Calculations on barium metastannate (BaSnO3) (R-3, no. 148) with HSE06 yield a volume per atom of 16.1 Å^3/atom. In experiments on BaSnO3 (Pm-3m), the volume is 13.87 Å³/atom (diffraction). Calculations on TiNb2TaC4 (titanium niobium tantalum carbide) (P2/m, no. 10) (shear strain of +2.4% between the [100] and [010] directions) with r²SCAN yield an average nearest-neighbour interatomic distance of 2.199 angstrom, a shortest Nb–X distance (X in the first shell) of 2.215 angstrom and a largest Nb–ligand distance in the first coordination shell of 2.253 angstrom. With r²SCAN, we obtain for half-Heusler VCoSb (up-up-down-down antiferromagnetic order) a maximum local spin moment of 1.484 μ_B and a total energy difference ΔE relative to the FM-initialised state of 32.82 meV per V atom. With GGA-PBEsol, we obtain for intermetallic CaAu4In2Sn (R-3m, no. 166) an electronic density of states near the Fermi level (within about 0.2 eV) of 0.360 states/eV per atom. Calculations on ZrTaSn2Se8 (zirconium tantalum tin selenide) (P2/m, no. 10) with rev-vdW-DF2 yield an electronic density of states near the Fermi level (within about 0.4 eV) of 0.318 states/eV per atom. With optPBE-vdW, we obtain for K3AsP2 (C2/c) (-0.8% uniaxial strain along [100]) an E_strained − E_unstrained of -0.027 meV/atom and a uniaxial stress (tension positive) of 0.099 GPa. Calculations on Ba2Pt2Pd2Sb3 (I-4m2) with LDA yield an electronic density of states near the Fermi level (within about 0.2 eV) of 0.459 states/eV per atom. With r²SCAN, we obtain for ScZn3AlO6 (scandium zinc aluminum oxide) (R3m, no. 160) (P = 1.5 GPa) a lattice constant a of 3.212 angstrom, a unit-cell parameter c of 41.11 angstrom, a ρ of 4.936 g cm⁻³, an average nearest-neighbour interatomic distance of 1.940 angstrom, a shortest Al–X distance (X in the first shell) of 1.855 angstrom and a largest Al–ligand distance in the first coordination shell of 1.883 angstrom.